[PET-MAD-S 1.6 (machine-learned potential)] BeCu2SnTe4 (space group I-4): elastic stiffness c44 = 31.63 GPa, Poisson's ratio (Voigt–Reuss–Hill average) = 0.302, aggregate compressional wave velocity VP = 3.692 km s⁻¹, polycrystalline transverse sound velocity = 1.968 km s⁻¹, Debye characteristic temperature from elastic data = 217.8 K
[optB88-vdW] Ni₅Ag₂Sn (space group I4/mmm): electronic density of states near the Fermi level (within about 0.2 eV) = 0.942 states/eV per atom
[DFT-PBEsol] rhombohedral perovskite LaCrO₃, under biaxial strain of -3% in the (101̄0) plane: net spin moment = 0.00 μ_B/atom
[BLYP+D3] C₁₂H₈O₄S₄ (space group C222₁), under biaxial strain of +2.4% in the (001) plane: electron band mass = 2.07 m_0
[DFT-PBEsol] Cu₂In₃Au₂ (space group C2/m): computed energy band gap = 0.00 eV
[SOGGA] K₂HgSiTe₄ (space group P4₂/mcm), 0% unlike-species pairs, P4̄2m ordering: formation energy from the elements = -0.44 eV per atom
[MACE-MPA-0 (machine-learned potential)] CrFe₃S₆ (space group R3̄): wavenumber of the lowest-lying optical phonon at the Brillouin zone centre (negative if imaginary) = 61.11 1/cm
[DFT (LDA)] C₂H₂N₂S (space group Pnma): computed energy band gap = 2.05 eV
[DFT-HSE06] β-Li₃PO₄, uniaxial strain ∥ [100]: -1%: computed energy band gap = 7.87 eV [measured: unstrained Li3PO4 (Pnma): optical gap 8.16 eV (single crystal, 293 K, optical absorption edge at K = 100 cm-1)]
[r2SCAN+D3(BJ)] TiVNb₂S₈ (space group P3̄m1): cell volume per atom = 18.8 Å3/atom
[DFT-HSE06] MnPtO3 (space group R-3): net spin moment = 0.00 μ_B/atom
[SCAN+rVV10] YTiZr6 (space group P-6m2), on the lattice of ScTiZr6: computed energy band gap = 0.00 eV
[DFT-r2SCAN] TiNbGaC (space group Pm): computed energy band gap = 0.00 eV
[DFT-PBEsol] NaBaHgBi (space group F4̄3m), under biaxial strain of +0.5% in the (111) plane: cell volume per atom = 32.5 Å3/atom
[DFT-PBEsol] Nb₆Sn₂As (space group P6̄2m) (remark: without LO-TO splitting): highest phonon wavenumber at q = 0 (without LO–TO splitting) = 308 1/cm
[DFT-PBEsol] Mo₂S₂SeTe, 2D slab (remark: doubtful): directionally averaged hole effective mass (harmonic mean) = 0.712 m_0